compound & space group & case & experiment & functional & remark & result \\
\hline
Zr$_{3}$AlC$_{3}$ & P6$_{3}$/mmc & - & - & r²SCAN & - & calculated band gap 0.00 eV \\
LaBiTe$_{5}$ & Cmcm & - & - & r2SCAN+D4 & - & second-largest principal plasma energy ħω_p as a fraction of the largest 0.98; solar-weighted absorptance of a planar surface 40 % \\
YC$_{7}$ & C2/m & - & - & r²SCAN & - & ΔE$_{f}$ -0.10 eV atom⁻¹ \\
KBaCu2Sb2 & P4mm & - & - & r2SCAN+rVV10 & - & ΔE$_{f}$ -0.49 eV atom⁻¹ \\
η-Ti$_{4}$Zn$_{2}$N & - & - & - & r²SCAN & - & net spin moment 0.00 μ_B/atom \\
GePO3N & P1 & - & - & r²SCAN & - & ΔE$_{f}$ -1.54 eV atom⁻¹ \\
pyrochlore lanthanum dititanate & - & - & - & r²SCAN & - & rigidity modulus 94 GPa; Young's modulus 243 GPa \\
CdGaSbTe & R3m & temperature: 300, bands: hse06, doping: 20 & - & Boltzmann transport with scattering in proportion to the density of states (r2SCAN's bands fitted to HSE06's, with spin-orbit coupling) & - & Seebeck coefficient at 300 K and a hole concentration of 10²⁰ cm⁻³ (scattering rate proportional to the DOS) 33 μV/K \\
HfW$_{2}$N$_{4}$ & Pmc2$_{1}$ & (121) facet & - & r²SCAN & - & specific surface energy 2.56 J m-2 \\
YTc$_{3}$Si$_{2}$ & Cmcm & - & - & r2SCAN+rVV10 & - & ΔE$_{f}$ -0.62 eV atom⁻¹ \\
CsNiO2 & I-42d & - & - & r2SCAN+U & - & ρ 5.27 g cm⁻³; ΔE vs. competing phases 79 meV atom⁻¹ \\
Mo$_{8}$O$_{15}$N & P1 & wavelength: 555, thickness: 200 & - & r²SCAN & - & lowest of the three principal plasma energies 1.53 eV; second-largest principal plasma energy ħω_p as a fraction of the largest 0.94; power reflection coefficient at 555 nm 19 %; −Re(ε)/Im(ε) at a wavelength of 555 nm 0.00; L* 53; CIELAB a* 9 \\
Cu$_{3}$VSe$_{4}$ (copper vanadium selenide) & P$\bar{4}$3m & temperature: 300, bands: hse06, carriers: electrons, doping: 19 & - & strained cells' stresses (r2SCAN) & - & longitudinal elastic modulus (AMSET input) 71 GPa \\
LaTiTaO6 & P312 & - & - & r2SCAN, of the electrons alone, at long wavelengths & - & birefringence δ 0.209; refractive index 2.132 \\
Mn$_{4}$Al$_{3}$Si$_{5}$ & P2 & double counting: fixed, bands: r2scan, kelvin: 600 & - & r2SCAN+DMFT at 600 K with a fixed double counting, paramagnetic, with an assumed rate for phonons & with mostly assumed scattering & electrical resistivity at 600 K from dynamical mean-field theory 372 μΩ cm; Seebeck coefficient S at T = 600 K from dynamical mean-field theory -92 μV/K \\
LuCl3 & R-3c & - & LuCl3 (C2/m): density 3.98 g/cm³ (given as specific gravity) & r²SCAN & - & ρ 4.31 g cm⁻³; ΔE vs. competing phases 25 meV atom⁻¹; cohesive energy E$_{c}$ 4.57 eV atom⁻¹ \\
KCdInSb$_{2}$ & Pnma & - & - & rev-vdW-DF2 & - & atomic volume 34.2 A^3/atom \\
HgGaAsCl$_{2}$ & Fddd & - & - & r²SCAN & - & bulk modulus K 26 GPa \\
TiSnO$_{3}$ & R3m & - & - & TASK & - & calculated difference between the minimum direct gap and the fundamental gap with the TASK functional 0.19 eV \\
tetragonal ErNi2P2 & I4/mmm, No. 139 & - & - & r²SCAN & - & phonon-limited resistivity at 300 K along the most conductive direction (r2SCAN) 13.21 μΩ cm; resistivity anisotropy ρ$_{max}$/ρ$_{min}$ (r2SCAN) 1.51; electrical resistivity due to phonon scattering at 77 K, calculated with Ziman's formula and the r2SCAN functional 2.24 μΩ cm; phonon-limited temperature coefficient of resistivity α (r2SCAN, 300 K) 0.381 % per K; Drude relaxation time at 300 K (r2SCAN) 15.7 fs; r2SCAN plasma frequency 4.28 eV \\
C1b MgAgAs & - & (211) facet & - & r²SCAN & perhaps lowered by a distortion & specific surface energy 0.50 J m-2 \\
NiRh$_{2}$Be$_{6}$ & P$\bar{3}$m1 & - & - & r²SCAN & - & ΔE$_{f}$ -0.44 eV atom⁻¹ \\
LaAlWO6 & P312 & - & - & r²SCAN & - & bulk modulus K 153 GPa \\
SnBi$_{3}$Sb$_{6}$ & P1 & - & - & r2SCAN+rVV10 & - & ρ 7.63 g cm⁻³; ΔE vs. competing phases 16 meV atom⁻¹; cohesive energy E$_{c}$ 2.78 eV atom⁻¹; N(E$_{F}$) 0.27 per eV per atom \\
Ag$_{4}$AsSe$_{4}$Cl & P4/n & - & - & r²SCAN & - & ρ 5.79 g cm⁻³; ΔE vs. competing phases 25 meV atom⁻¹; cohesive energy E$_{c}$ 2.78 eV atom⁻¹ \\
InSbSeS2 & Pnma & - & - & r2SCAN+rVV10 & - & net spin moment 0.00 μ_B/atom \\
Co$_{5}$Ga$_{8}$ & I4$_{1}$/a & - & - & r²SCAN & - & ρ 8.13 g cm⁻³; cohesive energy E$_{c}$ 3.65 eV atom⁻¹; N(E$_{F}$) 0.262 per eV per atom \\
Ba$_{6}$Fe$_{4}$Ga$_{2}$Si$_{3}$O$_{21}$ & P2 & - & - & r2SCAN+U & - & largest local moment 3.69 Bohr magnetons; saturation magnetic polarisation J$_{s}$ 0.00 T; magnetic energy difference ΔE = E$_{other}$ − E$_{FM}$ (lowest-energy other order) -113 meV per magnetic atom \\
orthorhombic antiperovskite Ca$_{3}$GeO & Pnma & - & Ca3GeO (Imma): band gap 0.8 eV (powder, diffuse reflectance), optical gap 0.8 eV (from a Tauc plot for a direct gap, at room temperature, by diffuse reflectance, on a pressed powder) & HSE06 & - & calculated minimum direct band gap 0.68 eV; bandgap calculated with spin–orbit coupling (SOC) 0.63 eV \\
Nd$_{7}$Th & Fm$\bar{3}$m & - & - & r2SCAN+rVV10 & - & ΔE$_{f}$ 0.03 eV atom⁻¹ \\
Cs$_{2}$Rh$_{2}$CuZnAs$_{2}$S$_{2}$ & P$\bar{4}$m2 & - & - & r²SCAN & - & ρ 5.81 g cm⁻³; ΔE vs. competing phases 27 meV atom⁻¹; cohesive energy E$_{c}$ 3.75 eV atom⁻¹; N(E$_{F}$) 0.13 per eV per atom \\
Y4C2F & Imma & - & - & r²SCAN & - & ΔE$_{f}$ -1.20 eV atom⁻¹ \\